DFT results

Ti2SiSn (space group P-6m2, No. 187) / DFT (PBEsol) / density of electronic states g(E) within roughly 0.2 eV on either side of the Fermi level 0.813 states/eV per atom / Fermi-surface average of vF 3.988 10⁵ m/s
PdTe2 (palladium ditelluride) (space group Pa-3, No. 205) / revTPSS / mean atomic volume 23.8 Å³/atom; vs lab value: PdTe2 (P-3m1): volume = 23.90 Å³/atom (113 K, diffraction)
Sr2ZrTiO6 (space group P4mm, No. 99) / DFT (r2SCAN) / E_f -3.48 eV per atom
In8O8STe3 (space group P4/mmm, No. 123) / DFT (PBEsol) / E_f -0.96 eV per atom
NiTi2 (space group Fm-3m, No. 225) / DFT (PBEsol) / ρ_calc 5.345 g cm⁻³ / ⟨dNN⟩ 2.498 Å / a-axis length 5.768 Å / mean distance between the titanium site and the 4 closest atoms 2.498 Å
InBPAs (space group Pmm2, No. 25) / DFT (PBEsol) / min. optical phonon freq. at Γ (imag. as negative) 73.17 cm^-1
BaCd2CSe (space group P3m1, No. 156), +2% biaxial strain in the (0001) plane / DFT (PBEsol) / strain energy 5.433 meV atom⁻¹ / avg. in-plane stress (+ = tension) 1.875 GPa
Ir2GeSi2 (space group I4/mmm, No. 139), +2.25% biaxial strain in the (001) plane / PET-OMat-S (machine-learned potential) / strain energy 11.93 meV atom⁻¹ / avg. in-plane stress (+ = tension) 4.839 GPa